Computed values

| formula | space group | case | lab value | theory | remark | result |
|---|---|---|---|---|---|---|
| Y2InGaO6 | P-6m2, No. 187 | - | - | MACE-MPA-0 (machine-learned potential) | - | bulk modulus 156 GPa |
| 1T-chromium diselenide | - | +3% uniaxial strain along [11-20] | - | r2SCAN+rVV10 | - | net moment 0.78 μB/atom |
| K2OsH5Br | I4mm, No. 107 | - | - | SevenNet-l3i5 (machine-learned potential) | not the ground state; doubtful: it relaxed to a cell whose proportions differ from the given one's by over 8% | lowest optical phonon at the zone centre (negative if imaginary) -272.2 cm⁻¹ |
| InScO3 | R32, No. 155 | +1.5% shear strain between [1-100] and [0001] | - | GGA-PBEsol | doubtful | hole mass (harmonic mean over directions) 1.384 m_e |
| ZrTaNbN3 | C2/c, No. 15 | - | - | DFT-LDA | - | volume 10.8 Å³/atom |
| HfZrC2 | R-3m | - | - | DFT-LDA | - | density of states within about 0.2 eV of the Fermi level 0.152 states/eV per atom; mean Fermi velocity 5.745 10⁵ m/s |
| Na2SrSiS4 | I-42m, No. 121 | - | Na2SrSiS4 (R3c): band gap = 3.87 eV (powder, 295 K, diffuse reflectance) | GGA-PBEsol | - | computed band gap 2.99 eV |
| BaSrF2Cl2 | Imma, No. 74 | +1.5% uniaxial strain along [001] | - | r²SCAN | - | longest distance from Cl to its first shell of neighbours 3.672 Å; mean transverse strain -0.499 % |
| HgMnSSe | Cm, No. 8 | +1.5% biaxial strain in the (001) plane | - | DFT-LDA | - | net moment 0.00 μB/atom |
| Ti2MoRu3Si3 | Amm2, No. 38 | - | - | r²SCAN | - | density 7.554 g/cm³; mean distance to the nearest neighbour 2.476 Å; lattice constant a 3.591 Å; lattice constant b 10.86 Å; lattice constant c 6.531 Å; mean distance from the Ti site to its 11 nearest neighbours 2.774 Å |
| TiGeO4 | R-3m, No. 166 | - | - | SCAN | - | computed band gap 4.49 eV |
| HfSe2 (hafnium(IV) selenide) | Pa-3, No. 205 | - | - | r²SCAN | doubtful: it includes the strain energy of another functional's geometry | energy relative to the octahedral (1T) structure 311.5 meV/atom |